In experiments on GaN (F-43m), the highest zone-centre phonon is 552 cm⁻¹. B3LYP predicts that β-gallium nitride (remark: without LO-TO splitting) has an ω_max(Γ) of 532 1/cm.
Experiment gives LiZnN (F-43m) a band gap of 1.98 eV (photoacoustic spectroscopy). revPBE+D3 gives Nowotny–Juza lithium zinc nitride a computed minimum direct band gap of 0.83 eV.
Measurements on Pb5Ge3O11 (P3) find a volume of 16.95 Å³/atom (298 K, diffraction). r²SCANh gives lead germanate (Pb5Ge3O11) (#143) a mean atomic volume of 17 Å³/atom.
LDA predicts that KInSe2 (#15) has a heat of formation of -0.9 eV per atom.
BLYP gives CeRu4Sb12 (#204) a magnetization M of 0.0 μ_B/atom.
Experiment gives ZnAs2 (P21/c) a band gap of 1.05 eV (monoclinic, exciton optical spectroscopy). PBEsol with ACBN0's U's gives monoclinic zinc diarsenide (single point on the r2SCAN geometry) a computed band-gap energy of 0.6 eV.
Experiment gives NH6AsO4 (I-42d) a volume of 9.53 Å³/atom (diffraction). r²SCANh gives ammonium dihydrogen arsenate (NH6AsO4) (#122) a mean atomic volume of 9 Å³/atom.
In the lab, Bi3(TeO6)(BO3) (P63) shows a volume of 13.97 Å³/atom (293 K, diffraction). AM05 gives Bi3(TeO6)(BO3) (#173) a mean atomic volume of 14 Å³/atom.
r²SCANh gives Pb3(B3O7)(NO3) (#62) a computed minimum direct band gap of 4.41 eV.
In experiments on Cs3Bi2Br9 (P-3m1), the volume is 38.79 Å³/atom (diffraction). r²SCANh gives cesium bismuth bromide perovskite a mean atomic volume of 40 Å³/atom.
HSEsol predicts that SrAuSi3 (#107) has a mean atomic volume of 19 Å³/atom.
Experimentally, K2O (Fm-3m) has a volume of 22.22 Å³/atom (diffraction). PBE0 gives antifluorite potassium oxide a mean atomic volume of 22 Å³/atom.
In experiments on CuAl2O4 (Fd-3m), the formation enthalpy is -1824 kJ/mol (powder, DSC of the reaction with CO). PBE gives copper aluminate (CuAl2O4) (#227) a heat of formation of -2.2 eV per atom.
rev-vdW-DF2 predicts that ilmenite FeTiO3 (R-3) has a magnetization M of 0.8 μ_B/atom.
As measured, ZrSiO4 (I41/amd) has an electronic permittivity of 3.84 (zircon, above 10^12 Hz). r2SCAN gives zircon-type ZrSiO4 (lattice parameters and atomic positions from r2SCAN+rVV10) an electronic contribution to the dielectric constant of 3.87.
revPBE gives lanthanum vanadate (LaVO4) (#14) a highest Γ phonon frequency (with NAC) of 892 1/cm.
HSE06+D3 gives manganese bismuth telluride (Bi2MnTe4) (#166) (remark: D3 may have made this false) an elastic stiffness constant C33 of 61.3 GPa, an elastic stiffness constant C44 of 34.9 GPa and an elastic stiffness constant C66 of 30.2 GPa.
BLYP predicts that Ni2SiO4 (Fd-3m) (remark: in its own antiferromagnetic order) has a magnetization M of 0.0 μ_B/atom.
PBEsol gives half-Heusler TiCoSn a heat of formation of -0.4 eV per atom.
In experiments on HfCoSb (F-43m), a = 6.04 Å. rev-vdW-DF2 predicts that half-Heusler HfCoSb has a cell length a of 6.032 Å.
Experiment gives Ni2TiGa (Fm-3m) a volume of 12.71 Å³/atom (diffraction). BEEF-vdW gives Heusler Ni2TiGa a mean atomic volume of 13 Å³/atom.
HSEsol predicts that Pb4FeSb6S14 (#14) has an elastic stiffness constant C33 of 57.0 GPa, an elastic stiffness constant C44 of 22.5 GPa and an elastic stiffness constant C66 of 12.2 GPa.
r²SCAN+rVV10 predicts that Ba2GdInTe5 (#36) has a spin contribution to the Gd magnetic moment of 7.02 μ_B.
Measurements on CdCr2S4 (Fd-3m) find an electronic permittivity of 6.9 (295 K, far-infrared spectra). PBE predicts that spinel cadmium chromium sulfide has an electronic contribution to the dielectric constant of 10.2.
Experimentally, LiMgVO4 (Cmcm) has a volume of 10.80 Å³/atom (293 K, diffraction). HSE06 predicts that LiMgVO4 (#63) has a mean atomic volume of 11 Å³/atom.
When TmNi2B2C (I4/mmm) is measured, a = 3.487, c = 10.586 Å (295 K, neutron diffraction). vdW-DF3-opt2 gives thulium nickel borocarbide (TmNi2B2C) (#139) a cell length a of 3.475 Å and a lattice parameter c of 10.443 Å.
In experiments on GdPd (Cmcm), the formation enthalpy is -165 kJ/mol (298 K, high temperature calorimetry). LAK gives GdPd (#63) a heat of formation of -0.7 eV per atom.
In experiments on LiFePO4 (Pnma), the ordered moment is 3.93 μB (olivine, single crystal, for Fe, 10 K, single-crystal neutron diffraction). LAK predicts that triphylite (lithium iron phosphate) has a spin contribution to the Fe magnetic moment of 3.44 μ_B.
BLYP gives Yb-211 (BaYb2CuO5) a magnetization M of 0.1 μ_B/atom.
Experimentally, Nb3Br8 (R-3m) has a highest zone-centre phonon of 310 cm⁻¹ (300 K, polarized Raman scattering). LDA predicts that beta-triniobium octabromide (remark: without LO-TO splitting) has an ω_max(Γ) of 318 1/cm.
In the lab, LiGaS2 (Pna21) shows a band gap of 3.93 eV (300 K, optical absorption). DD-r²SCANH with spin-orbit coupling gives orthorhombic lithium thiogallate (single point on the r2SCAN geometry) a computed minimum direct band gap of 5.05 eV.
Experimentally, GeTe (Fm-3m) has a volume of 27.16 Å³/atom (diffraction). revPBE+D3 gives cubic germanium telluride a mean atomic volume of 25 Å³/atom.